{"formula": "delafossite CuAlO2", "sg": "R-3m, No. 166", "xc": "RPBE", "volume [A^3/atom]": 10.5, "measured": "volume 10.04 Å³/atom (diffraction)"}
{"formula": "Heusler Pd2TiSn", "sg": "Fm-3m, No. 225", "xc": "BEEF-vdW", "volume [A^3/atom]": 17.2}